DFT results

Calculations on fcc Ir in Fm-3m with r²SCAN yield a Debye temperature from elastic constants of 444.9 K. Experiment gives it a Debye temperature of 420 K (calorimetric, limit T to 0 K).

With GGA-PBEsol, we obtain for HfSiC₂ in No. 115 (-2% biaxial strain in the (001) plane) an average volume per atom of 12.7 Å³/atom.

With GGA-PBEsol, we obtain for BaCdO2 in P4/mmm a bulk modulus B of 93 GPa.

With MACE-MPA-0 (machine-learned potential), we obtain for the hafnium tantalum nitride HfTaN₂ in No. 164 an average volume per atom of 11.4 Å³/atom.

With MS2, we obtain for KAs4O6I in P6/mmm a m_e* of 0.37 m₀.

Calculations on the cadmium zinc oxide CdZn₃O₄ in No. 215 (on the lattice of MgZn3O4) with PBE+D3(BJ) yield a calculated VBM–CBM gap of 0.55 eV. Measurements on CdZn3O4 (alloy, P63mc) find a band gap of 2.46 eV (film, near-band-edge luminescence).

Calculations on lithium fluoride (at 10 GPa) with GGA-PBE yield a Hill shear modulus of 67.53 GPa, a modulus of elasticity (Hill average) of 167.3 GPa, an elastic stiffness c11 of 191.7 GPa, an elastic stiffness c12 of 64.25 GPa and an elastic stiffness c44 of 70.19 GPa. When LiF (Fm-3m) at ambient pressure is measured, the shear modulus is 49 GPa, the Young's modulus is 110 GPa, the C11 is 117.7 GPa (single crystal, 298 K) and the C12 is 45 GPa (single crystal). When LiF (rock salt, Fm-3m) at ambient pressure is measured, the C44 is 64.9 GPa.

With GGA-PBE, we obtain for cubic BAs in F-43m (at 5 GPa) a m_e* of 0.29 m₀.

Calculations on HfN in P63/mmc with GGA-PBEsol yield a volumetric mass density of 14.00 g/cm3, a mean nearest-neighbour (NN) spacing of 2.253 Å, a unit cell dimension a of 3.128 Å, a cell length c of 5.391 Å and an average distance from the Hf site to its 6 nearest neighbors of 2.253 Å. In the lab, HfN (NaCl type, Fm-3m) shows a density of 13.8 g/cm³ (X-ray density).

With GGA-PBEsol, we obtain for rock-salt strontium monoxide in No. 225 (at 6 GPa) a unit cell dimension a of 5.039 Å, a volumetric mass density of 5.380 g/cm3, a mean nearest-neighbour (NN) spacing of 2.519 Å, a minimum distance from O to its nearest neighbors of 2.519 Å, a distance from O to its farthest first-shell neighbor of 2.519 Å and a ΔV/V_0 of -5.469 %. In the lab, SrO (rock salt, Fm-3m) at ambient pressure shows a density of 5.009 g/cm³ (298 K, X-ray density). In the lab, SrO (rock-salt, Fm-3m) at ambient pressure shows a = 5.144 Å.

With r²SCAN, we obtain for the molybdenum titanium carbide MoTiC₂ in No. 166 (on the lattice of MoVC2) an average DOS within approximately ±0.2 eV of the Fermi level of 0.298 states/eV per atom and an average v_F of 5.807 10⁵ m/s.

Calculations on c-boron nitride (+2% biaxial strain in the (001) plane) with RPBE yield an average volume per atom of 6.2 Å³/atom. When unstrained BN (F-43m) is measured, the volume is 5.91 Å³/atom (diffraction).

With PBEsol on HSE06 bands with spin–orbit coupling, we obtain for AlB₂N₃ in No. 119 (+1.6% biaxial strain in the (001) plane) (remark: doubtful) an electron mobility μ_e normal to the strain plane at 300 K of 436.6 cm² V⁻¹ s⁻¹.

Calculations on calcite-type ScBO3 in R-3c with HSE yield a calculated smallest valence-to-conduction band gap at the same k-point of 6.375 eV.

With r²SCAN, we obtain for damiaoite (PtIn₂) an average volume per atom of 21.9 Å³/atom. Experiment gives it a volume of 21.48 Å³/atom (diffraction).

With GGA-PBEsol, we obtain for gallium mononitride (+1.6% biaxial strain in the (11-20) plane) a Hill shear modulus of 106.0 GPa, a modulus of elasticity (Hill average) of 263.8 GPa, a strain energy of 6.091 meV per atom, a VRH Poisson's ratio of 0.244 and a longitudinal sound velocity v_l (polycrystalline) of 7.235 km/s. When unstrained GaN (P63mc) is measured, the shear modulus is 120 GPa (isotropic average), the Poisson's ratio is 0.18 (single crystal, 298 K) and the longitudinal speed of sound is 7.8 km/s (from the single-crystal elastic constants). When unstrained GaN (wurtzite, P63mc) is measured, the Young's modulus is 287 GPa.

With r²SCAN, we obtain for alpha-titanium (-0.8% biaxial strain in the (0001) plane) a lowest zone-centre optic mode frequency (negative when imaginary) of 144.2 cm^-1, a phonon contribution to the basal-plane electrical resistivity at 300 K of 44.58 uOhm cm, a phonon-induced electrical resistivity in the c direction at 300 K of 42.22 uOhm cm, an electron-phonon coupling parameter of 0.521 and an electron mean free path at 300 K of 3.091 nm. Measurements on unstrained Ti (P63/mmc) find a resistivity of 45.35 μΩ cm (single crystal, in the basal plane, 273 K) and an electron–phonon coupling constant of 0.38 (empirical, from tunnelling, Tc and specific heat). Measurements on unstrained Ti (hexagonal, P63/mmc) find a resistivity of 48 μΩ cm (single crystal, along c, 298 K).

With PBEsol0, we obtain for zinc-blende aluminum monophosphide in No. 216 a calculated VBM–CBM gap of 2.94 eV. In experiments on it, the band gap is 2.5 eV.

Calculations on K in Im-3m (-0.8% biaxial strain in the (110) plane) with GGA-PBEsol yield a volumetric mass density of 0.923 g/cm3, a mean nearest-neighbour (NN) spacing of 4.482 Å, a minimum distance from K to its nearest neighbors of 4.482 Å, a distance from K to its farthest first-shell neighbor of 4.527 Å and an ε_zz (z normal to the (110) plane) of 0.682 %. When unstrained K (Im-3m) is measured, the density is 860 kg/m³, or 0.86 g/cm³ (at STP).

Calculations on indium monophosphide (+1.5% biaxial strain in the (001) plane, other dimensions held) with DFT-LDA (remark: doubtful: the gap is so narrow that the bands may be inverted) yield a m_e* of 0.02 m₀. Measurements on unstrained InP (F-43m) find an electron mass of 0.077 m_e (at Γ).

Calculations on the hafnium zirconium boride Hf₂ZrB₆ in No. 166 with GGA-PBE yield an average DOS within approximately ±0.4 eV of the Fermi level of 0.092 states/eV per atom and an E_mix (ref. HfB₂ and ZrB₂, both P6/mmm) of -0.025 meV per atom.

Calculations on caesium bromide in No. 225 (on the lattice of CsI) with DFT-LDA yield a m_e* of 0.39 m₀.

With PET-OMAD-S (machine-learned potential), we obtain for rhombohedral elemental antimony in No. 166 (+2% biaxial strain in the (10-10) plane, other dimensions held) a strain energy of 6.536 meV per atom and a mean biaxial stress (tension positive) of 1.699 GPa.

Calculations on zinc-blende BP in F-43m (-3% uniaxial strain along [111], other dimensions held) with MACE-MPA-0 (machine-learned potential) yield a strain energy of 11.78 meV per atom and a uniaxial tensile stress (negative in compression) of -10.92 GPa.